DFT results

HSE12s predicts that a 2D sheet of Sb2SeTe2 (P21/m) (layer count 2) has a calculated band-gap energy of 0.8 eV. Measurements on bulk Sb2SeTe2 (R-3m) find a band gap of 0.34 eV (296 K, optical transmission).